Computed values

Q: What does r²SCAN give for the (1 0 3) B₄Cr₂SiTi surface (space group Pmmm)?
A: The work function Φ is 4.6 eV.

Q: What does r²SCAN give for YTh2H6 (space group Cmmm)?
A: The total magnetic moment per atom is 0.0 Bohr magnetons per atom.

Task: estimate the HSE06 result for spinel Al₂HgS₄.
Answer: formation enthalpy -1.0 eV per atom

Task: estimate the anisotropic Eliashberg theory in r²SCAN result for As₂KLa₂O₅Ru₂Sc₂ (space group I4/mmm).
Answer: anisotropic Eliashberg T_c (r2SCAN) 0.0 K

Task: estimate the perturbation theory (r²SCAN) result for CuIn₂NaTe₄ (space group I-4) (temperature: 600, bands: hse06, carriers: holes, doping: 19).
Answer: electronic dielectric constant supplied to AMSET 8.8

Q: What does r²SCAN+rVV10 give for P₂SrTh (space group R-3m)?
A: The total magnetic moment per atom is 0.0 Bohr magnetons per atom.

Task: estimate the r²SCAN result for Hf₅Lu₂N₈ (space group I4/mmm).
Answer: total magnetic moment per atom 0.0 Bohr magnetons per atom

Task: estimate the the bands' velocities (r²SCAN, with PBEsol's spin-orbit correction) result for rock-salt HfC (space group Fm-3m) (spin-orbit: if heavy).
Answer: unscreened plasma frequency (r2SCAN, spin-orbit corrected where applicable) 3.38 eV

Task: estimate the HSE06 result for HfNb4O8 (space group Cmce).
Answer: computed minimum direct band gap 1.47 eV and D_calc 7.13 g/cm^3

Q: What does G0W0 from r²SCAN give for Mg3AuGa3 (space group C2/m)?
A: The excited-electron lifetime at 2 eV from one-shot GW is 13.3 fs, the mean free path for inelastic scattering of 2 eV electrons at the G0W0 level is 10.6 nm, the mean free path for inelastic scattering of 5 eV electrons at the G0W0 level is 2.3 nm, the inelastic lifetime τ of 2 eV holes in the G0W0 approximation is 7.5 fs and the hole λ_inel (2 eV, G₀W₀) is 5.1 nm.

Q: What does r²SCANh give for HgO₅Ti₂ (space group P-1)?
A: The computed minimum direct band gap is 4.48 eV, the computed E_g (with SOC) is 4.36 eV, the D_calc is 4.74 g/cm^3 and the E_hull (compound itself excluded from the hull) is 61 meV atom⁻¹.

Q: What does r²SCAN give for the (12-30) surface of Ba6PtGeBi (space group P-6) (remark: perhaps lowered by a distortion)?
A: The E_surf is 0.4 J/m2.

Task: estimate the r²SCAN result for Ge₉Sb₃Ti₂₀ (space group Pm).
Answer: formation enthalpy -0.7 eV per atom

Task: estimate the r²SCAN result for the (0001) Be₂C₂Nb surface (space group P-3m1).
Answer: work function Φ 3.8 eV

Q: What does r²SCAN+rVV10 give for Tl2Cd2ZnS4 (space group Ibam)?
A: The D_calc is 6.19 g/cm^3 and the cohesive energy per atom is 3.01 eV per atom.

Q: What does r²SCAN+U give for Na₂NiO₂ (space group Immm) (temperature: 300)?
A: The lattice thermal conductivity along the most conductive direction at 300 K (BTE, r2SCAN+U) is 47.66 W m-1 K-1, the directionally averaged isotopically pure lattice thermal conductivity κ_lat at 300 K from the Boltzmann transport equation with r²SCAN+U is 23.06 W m-1 K-1, the r2SCAN+U BTE 4ph share of heat-carrying phonon scattering at T = 300 K is 11.3 %, the mean free path at which the normalized cumulative κ_ph reaches 0.5 at 300 K in r²SCAN+U BTE calculations is 37.5 nm, the a-axis lattice thermal conductivity κ_lat at 300 K (r2SCAN+U, phonon BTE) is 11.22 W m-1 K-1 and the lattice thermal conductivity along the b axis at 300 K (BTE, r2SCAN+U) is 47.66 W m-1 K-1.

Q: What does HSE06 give for AlAsO4 (space group Cmmm)?
A: The V/N is 9 Å^3/atom.
Experimentally, AlAsO4 (P3121) has a volume of 13.63 Å³/atom (293 K, diffraction).

Q: What does r²SCAN give for As₃Fe₂Na₃Rh (space group Pmmn)?
A: The maximum local magnetic moment is 2.90 μB, the magnetization is 0.00 T, the Fermi-level spin polarization magnitude is 0.00 % and the E(lowest non-FM order) − E(FM) is -186 meV per magnetic atom.

Task: estimate the r²SCAN result for Ba₂Nb₁₀O₃₂Ta₅ (space group R3).
Answer: formation enthalpy -3.0 eV per atom

Task: estimate the r²SCAN result for ScHf2N3 (space group P-3m1).
Answer: D_calc 10.69 g/cm^3, E_hull (compound itself excluded from the hull) 11 meV atom⁻¹, cohesive energy per atom 7.26 eV per atom and DOS at E_F 0.24 per eV per atom

Q: What does PBEsol give for ordered Mg₀.₅Cd₀.₅HfIr₂ (space group I4₁/amd)?
A: The rigidity modulus is 88 GPa and the modulus of elasticity in tension is 231 GPa.

Q: What does r²SCAN+U give for FeAlV2O8 (space group P-1)?
A: The rigidity modulus is 70 GPa and the modulus of elasticity in tension is 183 GPa.

Task: estimate the r²SCANh, of the electrons alone, at long wavelengths result for Ga₂O₅Sr₂ (space group Pbca).
Answer: refractive index anisotropy (Δn) 0.010 and optical refractive index 1.797

Q: What does r²SCAN+U give for YFeO3 (space group P63cm)?
A: The D_calc is 5.11 g/cm^3 and the E_hull (compound itself excluded from the hull) is 25 meV atom⁻¹.
When YFeO3 (perovskite, Pnma) is measured, the density is 5.667 g/cm³ (from unit-cell volume).